Computed values

Sn3SiGe4 in Cm (+1.5% uniaxial strain along [001]) was studied in r2SCAN meta-GGA, where its volume equals 27.2 Å³/atom. tetragonal Li2Ca4PNSe2 in I4/mmm was studied in MACE-MPA-0 (machine-learned potential), where its volume equals 21.7 Å³/atom. orthorhombic Ga5AlP4Sb2 in Pmm2 (biaxially strained by -1.5% in the (001) plane) was studied in r2SCAN meta-GGA, where its volume equals 22.5 Å³/atom. tetragonal Ti3B2 in P4/mbm was studied in r2SCAN+SOC, where its volume equals 11.7 Å³/atom. rhombohedral In2Al2P3As in R3m (under uniaxial strain of +1% in the [0001] direction) was studied in r2SCAN meta-GGA, where its volume equals 23.8 Å³/atom. Within TM, orthorhombic VMoPtNi in Pmmm is found to have a volume of 13.4 Å³/atom. Within r2SCAN meta-GGA, monoclinic TaW2Nb in C2/m is found to have a volume of 16.8 Å³/atom. Within PBEsol+D3(BJ)-ATM+SOC, rutile SnO2 is found to have a volume of 12.0 Å³/atom. In experiments on it, the volume is 11.97 Å³/atom (diffraction). tetragonal ScAuF4 in P4/mmm was studied in SevenNet-0 (machine-learned potential), where its volume equals 13.7 Å³/atom. Within DFT (PBEsol), tetragonal BaLaS2F in P4/nmm (biaxially strained by +1% in the (100) plane) is found to have a volume of 25.4 Å³/atom. orthorhombic Ba2MgP2 in Cmc2_1 was studied in PET-MAD-S 1.6 (machine-learned potential), where its volume equals 30.6 Å³/atom. Within PET-OMAD-S (machine-learned potential), TaNb4Mo in Cmmm (-1% uniaxial strain along [100]) is found to have a volume of 17.1 Å³/atom.